At the PET-MAD-S 1.6+D3(BJ) (machine-learned potential) level, Sn9Ge3Si8 (space group C2) (-1% uniaxial strain along [001]) shows a cell volume per atom of 26.5 Å³ per atom.
At the SG4 level, Y3Pt (space group Cmcm) (at 6 GPa) shows a cell volume per atom of 24.1 Å³ per atom.
According to DFT-PBEsol, La3FeGaS7 (space group P63) (spins alternating (0001) planes) has a cell volume per atom of 21.5 Å³ per atom. In the lab, La3FeGaS7 (P63) shows a volume of 22.52 Å³/atom (173 K, diffraction).
According to DFT-r2SCAN, Ti2VAu (space group P42/mmc) has a cell volume per atom of 15.6 Å³ per atom.